Compound & Symmetry & Case & Method & Remark & Result & expt. \\
\hline
TiZrS3O & Amm2 & - & PBE & - & E_f -1.68 eV/atom & - \\
YLuScAlO6 & R3 & - & mBJ & doubtful & CBM effective mass 2.68 m_e & - \\
TaNbMoSi6 & P2 & - & PBE & - & mean atomic volume 14.3 Å^3/atom & - \\
AuSbSSe & R3m & - & MACE-MPA-0 (machine-learned potential) & - & E_f -0.10 eV/atom & - \\
HfAgGa2 & P4/mmm & +3% biaxial strain in the (001) plane, other dimensions held & PBEsol & - & DOS near EF (about ±0.2 eV) 0.349 states/eV per atom; average electron speed at the Fermi level 6.750 10⁵ m/s & - \\
Na2MgCoF6 & P4/mmm & - & PBE+U & - & highest spin moment of any atom 2.750 μ_B & - \\
InGaAs2 & R-3m & - & PBE & - & DOS near EF (about ±0.2 eV) 0.578 states/eV per atom; average electron speed at the Fermi level 7.520 10⁵ m/s & - \\
In2GaSe2S & - & sheet, +1.5% uniaxial strain along a shortest lattice vector, other dimensions held & PBEsol & - & EA 4.54 eV & - \\
WTe2 (tungsten telluride) & - & atomically thin sheet & LDA & - & IP 4.96 eV & - \\
PtPdNi2Si4 & Pm & +1.5% uniaxial strain along [010] & PBEsol & - & DOS near EF (about ±0.2 eV) 0.234 states/eV per atom; energy relative to the unstrained structure 1.055 meV per atom; uniaxial stress (tension positive) 1.867 GPa & - \\
MnFe2Ni3 & C2/m & - & PBEsol & - & net spin moment 1.50 μB per atom & - \\
WSSe & P-6m2 & on the lattice of ReSSe & HSE06 & - & calculated bandgap energy 1.31 eV & WSSe (P3m1): optical gap = 1.89 eV (film, 1 layer, 4 K, reflectance contrast and photoluminescence) \\